CrB2 (chromium diboride) in P63/mmc, no. 194 (spin-orbit: if heavy) was studied in r2SCAN, where its electrical resistivity due to phonon scattering at 300 K in the direction of highest conductivity (r²SCAN plus any spin-orbit coupling correction) equals 10.97 μΩ·cm, its ρ_max/ρ_min over directions (r2SCAN, SOC-corrected where applicable) equals 3.19, its ρph(77 K) from Ziman's resistivity formula equals 0.95 μΩ·cm, its temperature coefficient of the phonon-limited resistivity at 300 K (r2SCAN, with any spin-orbit correction) equals 0.496 % per K, its Drude relaxation time at 300 K (r2SCAN, with any spin-orbit correction) equals 49.7 fs and its unscreened plasma frequency (r2SCAN, spin-orbit corrected where applicable) equals 2.21 eV. Within r2SCAN, BeSc2BSe in P-6m2, no. 187 (spin-orbit: if heavy) is found to have an electrical resistivity due to phonon scattering at 300 K in the direction of highest conductivity (r²SCAN plus any spin-orbit coupling correction) of 35.03 μΩ·cm, a ρ_max/ρ_min over directions (r2SCAN, SOC-corrected where applicable) of 1.02, a ρph(77 K) from Ziman's resistivity formula of 3.08 μΩ·cm, a temperature coefficient of the phonon-limited resistivity at 300 K (r2SCAN, with any spin-orbit correction) of 0.439 % per K, a Drude relaxation time at 300 K (r2SCAN, with any spin-orbit correction) of 11.3 fs and an unscreened plasma frequency (r2SCAN, spin-orbit corrected where applicable) of 3.51 eV. Within r2SCAN, TiScN2 in R-3m, no. 166 (spin-orbit: if heavy) is found to have an electrical resistivity due to phonon scattering at 300 K in the direction of highest conductivity (r²SCAN plus any spin-orbit coupling correction) of 14.61 μΩ·cm, a ρ_max/ρ_min over directions (r2SCAN, SOC-corrected where applicable) of 1.07, a ρph(77 K) from Ziman's resistivity formula of 0.74 μΩ·cm, a temperature coefficient of the phonon-limited resistivity at 300 K (r2SCAN, with any spin-orbit correction) of 0.489 % per K, a Drude relaxation time at 300 K (r2SCAN, with any spin-orbit correction) of 9.7 fs and an unscreened plasma frequency (r2SCAN, spin-orbit corrected where applicable) of 5.74 eV. Within r2SCAN, Zr7Al4C10 in P-3m1 (spin-orbit: if heavy) is found to have an electrical resistivity due to phonon scattering at 300 K in the direction of highest conductivity (r²SCAN plus any spin-orbit coupling correction) of 25.12 μΩ·cm, a ρ_max/ρ_min over directions (r2SCAN, SOC-corrected where applicable) of 6.13, a ρph(77 K) from Ziman's formula (r2SCAN, with any SOC correction) of 2.21 μΩ·cm, a temperature coefficient of resistivity (TCR) due to electron-phonon scattering at 300 K of 0.496 % per K, a Drude relaxation time at 300 K (r2SCAN, with any spin-orbit correction) of 26.8 fs and an unscreened plasma frequency (r2SCAN, spin-orbit corrected where applicable) of 2.29 eV. Within r2SCAN, Ti3Zn4Al5 in Pmmm (spin-orbit: if heavy) is found to have an electrical resistivity due to phonon scattering at 300 K in the direction of highest conductivity (r²SCAN plus any spin-orbit coupling correction) of 7.88 μΩ·cm, a ρ_max/ρ_min over directions (r2SCAN, SOC-corrected where applicable) of 1.21, a ρph(77 K) from Ziman's formula (r2SCAN, with any SOC correction) of 0.77 μΩ·cm, a temperature coefficient of the phonon-limited resistivity at 300 K (r2SCAN, with any spin-orbit correction) of 0.403 % per K, a Drude relaxation time at 300 K (r2SCAN, with any spin-orbit correction) of 24.4 fs and an unscreened plasma frequency (r2SCAN, spin-orbit corrected where applicable) of 4.76 eV. NiP2 (nickel diphosphide) in Pnnm, no. 58 (spin-orbit: if heavy) was studied in r2SCAN, where its electrical resistivity due to phonon scattering at 300 K in the direction of highest conductivity (r²SCAN plus any spin-orbit coupling correction) equals 15.35 μΩ·cm, its ρ_max/ρ_min over directions (r2SCAN, SOC-corrected where applicable) equals 1.36, its ρph(77 K) from Ziman's resistivity formula equals 1.39 μΩ·cm, its temperature coefficient of the phonon-limited resistivity at 300 K (r2SCAN, with any spin-orbit correction) equals 0.429 % per K, its Drude relaxation time at 300 K (r2SCAN, with any spin-orbit correction) equals 41.5 fs and its unscreened plasma frequency (r2SCAN, spin-orbit corrected where applicable) equals 2.58 eV. Al5RhY in P4/mmm, no. 123 (spin-orbit: if heavy) was studied in r2SCAN, where its electrical resistivity due to phonon scattering at 300 K in the direction of highest conductivity (r²SCAN plus any spin-orbit coupling correction) equals 9.31 μΩ·cm, its ρ_max/ρ_min over directions (r2SCAN, SOC-corrected where applicable) equals 2.13, its ρph(77 K) from Ziman's formula (r2SCAN, with any SOC correction) equals 1.28 μΩ·cm, its temperature coefficient of the phonon-limited resistivity at 300 K (r2SCAN, with any spin-orbit correction) equals 0.386 % per K, its Drude relaxation time at 300 K (r2SCAN, with any spin-orbit correction) equals 17.7 fs and its unscreened plasma frequency (r2SCAN, spin-orbit corrected where applicable) equals 4.94 eV. In6Mg5 in C2/m, no. 12 was studied in r2SCAN, where its electrical resistivity due to phonon scattering at 300 K in the direction of highest conductivity (r²SCAN plus any spin-orbit coupling correction) equals 7.46 μΩ·cm. AlTi3O in Cmcm, no. 63 was studied in r2SCAN, where its electrical resistivity due to phonon scattering at 300 K in the direction of highest conductivity (r²SCAN plus any spin-orbit coupling correction) equals 26.79 μΩ·cm. Zr5C3N2 in I4/mmm, no. 139 (spin-orbit: if heavy) was studied in r2SCAN, where its electrical resistivity due to phonon scattering at 300 K in the direction of highest conductivity (r²SCAN plus any spin-orbit coupling correction) equals 16.08 μΩ·cm, its ρ_max/ρ_min over directions (r2SCAN, SOC-corrected where applicable) equals 1.21, its ρph(77 K) from Ziman's resistivity formula equals 1.15 μΩ·cm, its temperature coefficient of the phonon-limited resistivity at 300 K (r2SCAN, with any spin-orbit correction) equals 0.475 % per K, its Drude relaxation time at 300 K (r2SCAN, with any spin-orbit correction) equals 10.1 fs and its unscreened plasma frequency (r2SCAN, spin-orbit corrected where applicable) equals 5.33 eV. Within r2SCAN, NiSi2 (nickel disilicide) in Fm-3m, no. 225 (spin-orbit: if heavy) is found to have an electrical resistivity due to phonon scattering at 300 K in the direction of highest conductivity (r²SCAN plus any spin-orbit coupling correction) of 11.69 μΩ·cm, a ρ_max/ρ_min over directions (r2SCAN, SOC-corrected where applicable) of 1.00, a ρph(77 K) from Ziman's formula (r2SCAN, with any SOC correction) of 1.43 μΩ·cm, a temperature coefficient of the phonon-limited resistivity at 300 K (r2SCAN, with any spin-orbit correction) of 0.391 % per K, a Drude scattering time τ at 300 K of 14.6 fs and a r2SCAN plasma frequency of 5.36 eV. In the lab, NiSi2 (Fm-3m) shows a plasma energy of 4.6 eV. Sc3H2S2 in R-3m, no. 166 (spin-orbit: if heavy) was studied in r2SCAN, where its electrical resistivity due to phonon scattering at 300 K in the direction of highest conductivity (r²SCAN plus any spin-orbit coupling correction) equals 26.10 μΩ·cm, its ρ_max/ρ_min over directions (r2SCAN, SOC-corrected where applicable) equals 1.89, its ρph(77 K) from Ziman's formula (r2SCAN, with any SOC correction) equals 2.89 μΩ·cm, its temperature coefficient of resistivity (TCR) due to electron-phonon scattering at 300 K equals 0.406 % per K, its Drude relaxation time at 300 K (r2SCAN, with any spin-orbit correction) equals 14.2 fs and its unscreened plasma frequency (r2SCAN, spin-orbit corrected where applicable) equals 3.34 eV.